DFT results

Q: What does HSE06 hybrid DFT give for Sc3BO6 in Pnma, no. 62?
A: The theoretical band-gap energy is 6.11 eV.

Task: estimate the HSE06 hybrid DFT result for germanium monoxide in P212121, no. 19.
Answer: theoretical band-gap energy 1.68 eV

Task: estimate the HSE06 hybrid DFT result for potassium orthovanadate in P213, no. 198.
Answer: theoretical band-gap energy 5.74 eV

Q: What does r2SCANh give for Sc2(SeO3)2(SeO4) in P21/c, no. 14?
A: The theoretical band-gap energy is 5.47 eV.

Task: estimate the HSE06 hybrid DFT result for chalcopyrite copper gallium sulfide.
Answer: theoretical band-gap energy 2.20 eV
In experiments on it, the band gap is 2.44 eV (chalcopyrite).

Task: estimate the HSEsol result for Zn2SiTe4 in I-42m.
Answer: theoretical band-gap energy 2.02 eV

Q: What does r2SCAN+U give for UMoO5 in Pcca, no. 54?
A: The theoretical band-gap energy is 1.26 eV.

Task: estimate the HSE06 hybrid DFT result for germanium monosulfide in Cmc21, no. 36.
Answer: theoretical band-gap energy 1.54 eV
Measurements on GeS (Pnma) find a band gap of 1.59 eV (single crystal, room-temperature absorption).

Task: estimate the HSE06 hybrid DFT result for K2AgTaS4 in Fddd, no. 70.
Answer: theoretical band-gap energy 3.41 eV

Task: estimate the HSE06 hybrid DFT result for Cu2ZnSiSe2S2 in C2, no. 5.
Answer: theoretical band-gap energy 2.06 eV

Task: estimate the HSE06 hybrid DFT result for magnesium indium sulfide in P4122, no. 91.
Answer: theoretical band-gap energy 2.11 eV

Task: estimate the HSE06+D3 result for CdSnI4 in R-3m, no. 166.
Answer: theoretical band-gap energy 2.13 eV

Q: What does HSE06 hybrid DFT give for Cd3CrO6 in P-1, no. 2?
A: The theoretical band-gap energy is 2.83 eV.

Task: estimate the DD-RSH-CAM with spin-orbit coupling result for Mg2CdS3 in Cc.
Answer: theoretical band-gap energy 4.49 eV

Q: What does GW (G₀W₀@r2SCAN) give for MgHfN2 in I41/amd (start: r²SCAN)?
A: The theoretical band-gap energy is 1.91 eV.

Q: What does HSE06 hybrid DFT give for Sr4BiAsO in I4mm, no. 107?
A: The theoretical band-gap energy is 1.66 eV.